orthorhombic Ca₃O₂ in Cmcm, no. 63 / r2SCAN / net magnetic moment μ: 0.0 Bohr magnetons per atom
YInW2N6 in P31m / r2SCAN (remark: the magnetic order is undecided) / net magnetic moment μ: 0.0 Bohr magnetons per atom
tetragonal GaPO₄ in I4₁, no. 80 / r2SCAN / net magnetic moment μ: 0.0 Bohr magnetons per atom
Mg2Rh2O5 in Cmcm / r2SCAN / net magnetic moment μ: 0.0 Bohr magnetons per atom
tetragonal HfCrO₅ in P4₁2₁2, no. 92 / r2SCAN+rVV10 / net magnetic moment μ: 0.0 Bohr magnetons per atom
Si2Sb3 in P-3m1 / r2SCAN+rVV10 / net magnetic moment μ: 0.0 Bohr magnetons per atom
monoclinic Mn₅CP₂ in C2/m, no. 12 / r2SCAN+rVV10 (remark: the magnetic order is undecided) / net magnetic moment μ: 1.5 Bohr magnetons per atom
chalcopyrite AgInS2 in I-42d / r2SCAN / net magnetic moment μ: 0.0 Bohr magnetons per atom
Co6RhPt in P-6m2 / r2SCAN / net magnetic moment μ: 1.6 Bohr magnetons per atom
trigonal ReCN in P3̄m1, no. 164 / r2SCAN / net magnetic moment μ: 0.0 Bohr magnetons per atom
tetragonal HfP₂Se₆ in P4₂/m, no. 84 / r2SCAN+rVV10 / net magnetic moment μ: 0.0 Bohr magnetons per atom
trigonal SnLa₃Te₂ in P3̄m1, no. 164 / r2SCAN / net magnetic moment μ: 0.0 Bohr magnetons per atom
Cu3As2 in P-421m / r2SCAN+rVV10 / net magnetic moment μ: 0.0 Bohr magnetons per atom
monoclinic GaCs₆Sb₃ in P2₁/m, no. 11 / r2SCAN+rVV10 / net magnetic moment μ: 0.0 Bohr magnetons per atom
monoclinic FeGeS₂ in C2/c, no. 15 / r2SCAN+rVV10 / net magnetic moment μ: 0.0 Bohr magnetons per atom
monoclinic Ir₃La₅Ba in C2/m, no. 12 / r2SCAN / net magnetic moment μ: 0.0 Bohr magnetons per atom
tetragonal AlGaFe in I4mm, no. 107 / r2SCAN / net magnetic moment μ: 0.0 Bohr magnetons per atom
orthorhombic Pd₅CoSi₂ in Pmc2₁, no. 26 / r2SCAN / net magnetic moment μ: 0.0 Bohr magnetons per atom
tetragonal FeCuO₂ in I4₁/a, no. 88 / HSE06 / net magnetic moment μ: 0.0 Bohr magnetons per atom [measured: FeCuO2 (delafossite, rhombohedral, R-3m): saturation moment per atom 1.25 μB (powder, in a saturating field, 8 K, pulsed-field magnetization)]
hexagonal OsCs₃O₆ in P6₃/mmc, no. 194 / r2SCAN / net magnetic moment μ: 0.0 Bohr magnetons per atom
orthorhombic ScTeI in Pmmn, no. 59 / r2SCAN+rVV10 / net magnetic moment μ: 0.0 Bohr magnetons per atom
orthorhombic FeSeF₇ in Cmc2₁, no. 36 / r2SCAN+U / net magnetic moment μ: 0.0 Bohr magnetons per atom
orthorhombic Fe₂Mo₂SiAs in Pmc2₁, no. 26 / r2SCAN / net magnetic moment μ: 0.0 Bohr magnetons per atom
tetragonal RhW₃P₂ in P4₂/mmc, no. 131 / r2SCAN+rVV10 / net magnetic moment μ: 0.0 Bohr magnetons per atom